Nb5MoMn4 in P4/mmm
functional: r²SCAN
atomic volume: 14.7 Å³ per atom

TiTaSi in P-62m
functional: r²SCAN
atomic volume: 15.6 Å³ per atom

CeZrV2O6 in R3
functional: r2SCAN+U
atomic volume: 12.2 Å³ per atom

CsCo4Cl8 in P3
functional: r2SCAN+U+rVV10
atomic volume: 25.1 Å³ per atom

MgMn2Au4Al in P4/mmm
functional: r²SCAN
atomic volume: 16.5 Å³ per atom

La2Pd2SiP in P-6m2
functional: r²SCAN
atomic volume: 21.9 Å³ per atom

La2AgAlS5 in Cmc21
functional: r²SCAN
atomic volume: 22.1 Å³ per atom

Ba2CrO3F in P4/nmm
functional: r2SCAN+U
atomic volume: 15.5 Å³ per atom

CeNiNpO6 in P-31c
functional: r2SCAN+U
atomic volume: 13.4 Å³ per atom

SrIr2Zn in R-3m
functional: r²SCAN
atomic volume: 22.8 Å³ per atom

C14H4O6 in P21/c
functional: r2SCAN+rVV10
atomic volume: 9.9 Å³ per atom
lab value: volume = 10.51 Å³/atom (296 K, diffraction)

Y8NTe4Se3 in R-3m
functional: r2SCAN+rVV10
atomic volume: 25.1 Å³ per atom

ZrO2 in Pnma
functional: r²SCAN
atomic volume: 11.9 Å³ per atom
lab value: ZrO2 (P21/c): volume = 11.72 Å³/atom (diffraction)

Y3TiNi8 in R3m
functional: r²SCAN
atomic volume: 14.4 Å³ per atom

Co2RhIr2 in P-3m1
functional: r²SCAN
atomic volume: 12.9 Å³ per atom

FrPmSe2 in R-3m
functional: r2SCAN+rVV10
atomic volume: 34.5 Å³ per atom

Rb2EuMgSb2 in P-4m2
functional: r2SCAN+rVV10
atomic volume: 38.0 Å³ per atom

Cs4Hf3Se14 in C2/c
functional: r2SCAN+rVV10
atomic volume: 31.7 Å³ per atom
lab value: volume = 31.74 Å³/atom (153 K, diffraction)

(NH4)(N3) in Pmna
functional: r2SCAN+rVV10
atomic volume: 8.7 Å³ per atom

columbite-(Mn) (MnNb2O6)
functional: r2SCAN+U
atomic volume: 11.8 Å³ per atom
lab value: volume = 11.73 Å³/atom (diffraction)

C11H8O4 in P-1
functional: r2SCAN+rVV10
atomic volume: 9.4 Å³ per atom
lab value: volume = 10.00 Å³/atom (173 K, diffraction)

Li6Co2OF11 in P1
functional: r2SCAN+U
atomic volume: 10.0 Å³ per atom

CrWF6 in R-3
functional: r2SCAN+U
atomic volume: 12.9 Å³ per atom

NbAl2 in Cmmm
functional: r²SCAN
atomic volume: 16.1 Å³ per atom